We ran r²SCAN on GaAu4Sr2Ge3 (No. 115) and found that its electrons per atom (filled shells, Au 5d) is 9.6, its band centre from the Fermi level (filled shells, Au 5d) is -5.12 eV, its electrons per atom (filled shells, Ga 4s) is 1.5, its band centre from the Fermi level (filled shells, Ga 4s) is -6.19 eV, its electrons per atom (filled shells, Ga 4p) is 2.4 and its band centre from the Fermi level (filled shells, Ga 4p) is -3.21 eV.
When InZrRu2 (No. 225) is calculated with r²SCAN, the reflectance (450 nm) is 47 %, the reflectance (550 nm) is 45 %, the reflectance (633 nm) is 56 % and the reflectance (650 nm) is 55 %.
When SnInSrH (No. 156) is calculated with r²SCAN+rVV10, the formation energy is -0.5 eV/atom.
When C34H30N4S2 (No. 2) is calculated with r²SCAN+rVV10, the distance to the next valence band is 0.78 eV.
When Au2RhY (No. 139) is calculated with r²SCAN, the colour CIELAB (L*) is 78, the colour CIELAB (a*) is -4, the colour CIELAB (b*) is 8 and the colour CIELAB (C*) is 9.
In the lab, Al2GaN3 (alloy, P63mc) shows a band gap of 4.87 eV (film, optical transmittance and reflectance). We ran r²SCAN on Al2GaN3 (No. 8) and found that its r2SCAN gap without the coupling is 3.89 eV.
We ran r²SCAN on RhSe2 (No. 62) and found that its elastic constant (C11) is 158 GPa, its elastic constant (C12) is 83.4 GPa, its elastic constant (C13) is 58.7 GPa, its elastic constant (C22) is 184 GPa, its elastic constant (C23) is 52.8 GPa and its elastic constant (C33) is 187 GPa.
We ran r²SCAN on La2CdO4 (C2/m) and found that its electrons per atom (filled shells, La 5d) is 1.2, its band centre from the valence band top (filled shells, La 5d) is -1.90 eV, its electrons per atom (filled shells, La 4f) is 0.2, its band centre from the valence band top (filled shells, La 4f) is -0.99 eV, its electrons per atom (filled shells, Cd 4d) is 9.9 and its band centre from the valence band top (filled shells, Cd 4d) is -6.90 eV.
When K2UTiTe4 (P2/m) is calculated with r²SCAN+rVV10, the effective density of valence states at 300 K is 7.6e+19 per cm³, the distance to the next valence band of its spin is 0.10 eV and the distance to the valence top of the other spin is 0.85 eV.
When La4Rh3Ga16 (P4/mmm) is calculated with r²SCAN, the mean Bader charge (La) is 1.32 e, the mean Bader charge (Rh) is -0.98 e and the mean Bader charge (Ga) is -0.14 e.
When RhBrCl2 (No. 12) is calculated with HSE06, the calculated band gap is 2.7 eV.
We ran r²SCAN shifted to the HSE06 gap on PtAc2BaO5 (No. 127) and found that its refractive index at 589 nm (across c) is 2.24 and its refractive index at 589 nm (along c) is 2.25.
When Sc4SiC2S (No. 187) is calculated with r²SCAN, the interband ε2 (3 eV) is 9.5 and the interband ε2 (5 eV) is 8.1.
We ran r²SCAN+U on V2HfO6 (No. 12) and found that its shear modulus is 41.1 GPa, its Young's modulus is 105 GPa, its Poisson ratio is 0.27, its density is 5.10 g/cm³, its hydrostatic bulk modulus is 50.7 GPa and its universal anisotropy index is 5.4.
We ran r²SCAN on PuPa3O8 (No. 221) and found that its sizes of spin moments (with spin-orbit coupling, Pa) is 0.17 μB, its sizes of spin moments (with spin-orbit coupling, Pu) is 4.23 μB and its net spin moment (with spin-orbit coupling) is 5.47 μB per formula unit.
When Mn2MoGeN (No. 127) is calculated with r²SCAN, the mean Bader basin volume (Mo) is 14.5 Å³, the mean Bader basin volume (Mn) is 10.6 Å³, the mean Bader basin volume (Ge) is 17.6 Å³ and the mean Bader basin volume (N) is 9.0 Å³.
We ran r²SCAN on In3Ta4Sc2C3 (No. 15) and found that its plasma frequency is 2.41 eV, its rms Fermi velocity is 3.02 ×10⁵ m/s, its resistivity times mean free path is 28.3 ×10⁻¹⁶ Ω m², its lowest plasma frequency is 1.80 eV, its highest plasma frequency is 2.67 eV and its resistivity times mean free path along best axis is 23.3 ×10⁻¹⁶ Ω m².
We ran r²SCAN+rVV10 on HfTlH2Cl8 (No. 12) and found that its mean Bader charge (Tl) is 1.05 e, its mean Bader charge (Hf) is 2.48 e, its mean Bader charge (H) is 0.39 e and its mean Bader charge (Cl) is -0.54 e.
When FeV2Ge (No. 40) is calculated with r²SCAN, the mean Bader basin volume (V) is 10.8 Å³, the mean Bader basin volume (Fe) is 12.7 Å³ and the mean Bader basin volume (Ge) is 16.7 Å³.
When ScAuZn (P-62m) is calculated with r²SCAN, the shear modulus is 32.8 GPa, the Young's modulus is 89.4 GPa, the Poisson ratio is 0.36, the density is 9.42 g/cm³, the hydrostatic bulk modulus is 105 GPa and the universal anisotropy index is 0.88.
We ran r²SCAN on Pd2ThLu (No. 38) and found that its mean Bader charge (Lu) is 1.60 e, its mean Bader charge (Th) is 1.58 e and its mean Bader charge (Pd) is -1.59 e.
We ran r²SCAN+rVV10 on Np2CeRb2S6 (No. 12) and found that its mean electron effective mass is 1.80 m_e.
When Tl4TeSe4 (No. 12) is calculated with r²SCAN+rVV10, the volume is 29 Å³/atom.
We ran r²SCAN on Nb6Ta5Sb (No. 71) and found that its resistivity times mean free path along worst axis is 13.7 ×10⁻¹⁶ Ω m².
When RuTa5 (No. 12) is calculated with r²SCAN, the shear modulus is 88.5 GPa, the Young's modulus is 235 GPa, the Poisson ratio is 0.33, the density is 16.2 g/cm³, the hydrostatic bulk modulus is 225 GPa and the universal anisotropy index is 0.05.
We ran r²SCAN on CuTiP (No. 62) and found that its mean interband ε2 from 800 to 2500 nm is 36.
When PuPaLi2O6 (No. 148) is calculated with r²SCAN, the formation energy is -3.1 eV/atom.
We ran r²SCAN on Zn4Zr (No. 225) and found that its absorption of a small sphere in water (400 to 700 nm) is 13 μm²/μm³ and its absorption of a small sphere in water (700 to 1350 nm) is 5.0 μm²/μm³.
We ran r²SCAN on InPtTe (No. 29) and found that its states at the Fermi level is 0.58 per eV per atom.
When Ru2YCP (No. 63) is calculated with r²SCAN, the shear modulus is 86.7 GPa, the Young's modulus is 228 GPa, the Poisson ratio is 0.31, the density is 7.62 g/cm³, the hydrostatic bulk modulus is 202 GPa and the universal anisotropy index is 0.24.
We ran r²SCAN on Sc12Ni5Ga (Immm) and found that its permittivity at 633 nm (ε1) is -2.1 and its permittivity at 633 nm (ε2) is 18.
We ran r²SCAN+rVV10 on Np2H2I3Cl (P3m1) and found that its net magnetic moment is 1.0 μB/atom.